DFT results

compound & space group & case & functional & remark & result & experiment \\
\hline
Zr3GeP & Cmcm & - & PET-OMAD-S (machine-learned potential) & without LO-TO splitting & top optical phonon 473 cm⁻¹ & - \\
A15 V$_{3}$Pt & #223 & at p = 3 GPa & MEAM (force field) & - & volume 13.8 Å³ per atom & V3Pt (Pm-3n) at ambient pressure: volume 13.89 Å³/atom (diffraction) \\